Simulation summary

[r²SCAN] BaMg2As2 in I4/mmm, (100) surface, 12.9 Å film: electron affinity = 3.2 eV
[PBEsol] Sc4PdAu2Ga in R-3m, neutral Pd-on-Au antisite, 32-atom cell, from the pure elements: defect formation energy = -0.1 eV
[r²SCAN] Al3GaIn3N7 in #8, neutral nitrogen self-interstitial, 42-site supercell, all Δμ = 0 relative to the elemental phases: defect formation energy = 3.7 eV
[MS-B86bl] Al2AgMn(1 1 0) surface in #123, t_film = 7.9 Å: density of states within about 0.2 eV of the Fermi level = 0.386 states/eV per atom, largest spin moment on one atom = 3.626 μB
[optB88-vdW] delafossite AgScO2(11-20) surface, t_film = 8.0 Å: computed band gap = 2.1 eV [observed: bulk AgScO2 (R-3m): optical gap 3.8 eV (powder, diffuse reflectance)]
[optB86b-vdW] LaNiSiN in P4/nmm, (100) surface, 7.6 Å film: work function = 3.2 eV
[PBEsol] IrRh3Ge4 in #6, neutral germanium vacancy (site 3 of 4), 32-site supercell, all Δμ = 0 relative to the elemental phases: defect formation energy = 3.4 eV
[SevenNet-0 (machine-learned potential)] TiZrBa2O6 in #225, neutral fluorine interstitial defect, 30-site supercell, all Δμ = 0 relative to the elemental phases: defect formation energy = 0.3 eV
[LDA] RuRh3 in P63/mmc, (10-10) surface, 9.3 Å film: work function = 5.4 eV
[PBEsol+DMFT] Ni2La2GeAs in #38: largest lasting moment of a d shell in the paramagnet = 0.093 μB, largest instantaneous moment of a d shell = 1.018 μB, mass enhancement of the quasiparticles = 1.246
[PBEsol+D3(BJ)] GaAlPSb in P-4m2, neutral P-on-Ga antisite, 32-atom cell: net spin moment of the cell = 0.026 μB, largest spin moment on one atom = 0.003 μB
[r²SCAN] Ga7AlAs7Sb in R3m: lattice constant a = 4.050 Å, lattice constant c = 79.39 Å
[PET-OMat-S (machine-learned potential)] Ag4NbHf3Ge8 in #107: volume = 18 Å³ per atom
[PBEsol] GaFe5Ti4 in #123: lowest optical phonon at the zone centre (negative if imaginary) = 74.37 cm⁻¹
[r²SCAN] L12 Ni3Mn in #221 (remark: doubtful: the average over energy may be far from the value at the Fermi level itself, and can even change the other way): density of states within about 0.4 eV of the Fermi level = 0.647 states/eV per atom
[PBEsol] Hf4In2ScN7 in #12, neutral nitrogen vacancy (next to 6 Hf), 28-site supercell, all Δμ = 0 relative to the elemental phases: defect formation energy = 4.6 eV
[r²SCAN+rVV10] scheelite-type MoSrO4, cobalt-on-molybdenum substitution, doped with 25% cobalt: net spin moment of the cell = 3 μB, largest spin moment on one atom = 1.660 μB
[r²SCAN+SOC] MgY3Pd2CuAl2 in Amm2, neutral Cu-on-Pd antisite, 36-atom cell: density of states within about 0.4 eV of the Fermi level = 0.593 states/eV per atom
[r²SCAN+rVV10] GeIn2Te4 in #12: volume = 30 Å³ per atom
[r²SCAN] AgY3Mg2(1 1 0) surface in #123, t_film = 10.4 Å: work function = 3.6 eV
[r²SCAN+D3(BJ)-ATM] Rb4Hg2O in C2/m: density of states within about 0.2 eV of the Fermi level = 0.339 states/eV per atom
[PBEsol] RbNaHg2Br6 in R-3, Ag substituting for Hg, 1 in 8: computed widest gap near the Fermi level = 1.796 eV, computed gap between filled and empty levels = 0.000 eV
[r²SCAN] Ba2SrFe2SnO9 in P-3m1: density of states within about 0.4 eV of the Fermi level = 0.111 states/eV per atom, spin polarisation near the Fermi level = 61.26 %, shear modulus (Hill average) = 95.06 GPa, Young's modulus (Hill average) = 238.2 GPa, elastic constant C11 = 298.0 GPa, elastic constant C12 = 96.45 GPa
[r²SCAN] ZnPd4Y2Si3 in #115, cadmium-on-zinc substitution, site fraction 1/4: substitution energy = 0.8 eV
[HISS] hexagonal Laves phase Ir2Mg(10-10) surface, t_film = 13.4 Å: work function = 4.1 eV
[r²SCAN+SOC] Bi3Pt2Te in #147, selenium-on-tellurium substitution, site fraction 1/6: density of states within about 0.4 eV of the Fermi level = 0.438 states/eV per atom
[HSE06] Pb7S5Se2 in #2, bismuth-on-lead substitution (site 1 of 4), site fraction 1/14: computed widest gap near the Fermi level = 0.767 eV, computed gap between filled and empty levels = 0.000 eV
[PBEsol] Co7Ti6(10-11) surface in #166, t_film = 8.1 Å: net moment = 0.0 μB per atom
[r²SCAN] CsGaSe2 in C2, As substituting for Se (6-fold site), 1 in 16: net spin moment of the cell = 1 μB, largest spin moment on one atom = 0.426 μB
[LDA] GaInAg2Ca4(11-20) surface in #166, t_film = 5.2 Å (remark: doubtful): density of states within about 0.2 eV of the Fermi level = 0.733 states/eV per atom
[r²SCAN+D4] Hg2K2AsSb(11-20) surface in #156, t_film = 4.7 Å: computed smallest direct gap = 1.192 eV
[r²SCAN+rVV10] β-GaS in #194, zinc-on-sulfur substitution, site fraction 1/16: lattice constant a = 3.599 Å, lattice constant c = 15.12 Å, mean distance from the doped site to its 3 nearest neighbours = 2.478 Å, change in volume per atom = -1.572 %